Calculated properties

[DFT-PBEsol] Cd5HgTe6 (P3m1): bulk modulus = 41 GPa
[MACE-MPA-0 (machine-learned potential)] Ba3Ca4O7 (Immm) (remark: without LO-TO splitting): top optical phonon = 464 cm-1
[rigid-ion Morse (force field)] Mg5ZnO6 (P4/mmm), under 4.5 GPa: volume = 9 Å³/atom
[hybrid DFT (HSE06)] NbMo3Al4 (Pm): calculated band gap = 0.0 eV
[hybrid DFT (HSE06)] Pb3Zn2S5 (R3m): calculated band gap = 1.5 eV
[Stillinger-Weber (force field)] ordered CdS0.75Te0.25 (Cm), uniaxial strain ε = -1.5% along [100]: lowest optical phonon at the zone centre (negative if imaginary) = 75.06 cm⁻¹
[HISS] Ta2WTiC2 (Pm): density of states within about 0.2 eV of the Fermi level = 0.207 states/eV per atom
[DFT-PBEsol] B4NAs2Sb (I-42m), at 0.5 GPa: calculated band gap = 1.0 eV
[DFT (r2SCAN)] BaLi2Se2 (I4/mmm) (remark: doubtful): mean electron mass = 0.50 m_e
[LDA+SOC] CaMgSbH (P4/nmm), with the lattice vectors of CaMgBiH (remark: without LO-TO splitting): top optical phonon = 783 cm-1
[mBEEF] Sn5C3 (R3m) (remark: doubtful: it includes the strain energy of another functional's geometry): energy of formation = 0.7 eV/atom
[DFT (r2SCAN)] RuAl4 (P-6m2): density of states within about 0.2 eV of the Fermi level = 0.406 states/eV per atom
[rMGGAC] Li2BeSnTe4 (I-4): mean electron mass = 0.51 m_e
[SevenNet-0 (machine-learned potential)] Ni2PdO4 (Cmmm) (remark: not the ground state): volume = 11 Å³/atom
[DFT-PBEsol] alpha-cristobalite GeO2 (P41212), -0.5% biaxial strain in the (100) plane: static permittivity = 6; vs measured: unstrained GeO2 (P42/mnm): static permittivity = 14.5 (single crystal, in the basal plane, infrared reflectance)
[hybrid DFT (HSE06)] CuCd2InS4 (I-42m): volume = 23 Å³/atom